HSE06 run on tetragonal WRu3Cu2 in P4/mmm, on the lattice of WPt3Cu2 finished: calculated E_gap = 0.00 eV
PBEsol run on tetragonal MgCu2SiTe4 in I-42m (remark: without LO-TO splitting) finished: maximum zone-center phonon frequency (no LO-TO splitting) = 352 cm^-1
PBEsol run on tetragonal TaRh2Ga in P4/mmm, on the lattice of VRh2Ga finished: electron-phonon resistivity at 300 K = 7.8 micro-ohm cm
OFR2 run on monoclinic ordered MgSb1.5As0.5 in C2 finished: ΔEf = -0.24 eV atom⁻¹
CAM-B3LYP+SOC run on tetragonal ordered InAs0.25Sb0.75 in I-42m finished: calculated E_gap = 2.00 eV
DSH run on monoclinic SnTiO3 in P2_1/m finished: calculated E_gap = 3.69 eV; vs observed: SnTiO3 (R-3): band gap 1.82 eV (powder, diffuse reflectance)
r2SCAN+rVV10 run on Ge3Si5 in R3m (remark: doubtful: it includes the strain energy of another functional's geometry) finished: ΔEf = 0.01 eV atom⁻¹
r2SCAN-L run on HfTiSe2Te2 in P-3m1 finished: density of electronic states g(E) within roughly 0.2 eV on either side of the Fermi level = 0.431 states/eV per atom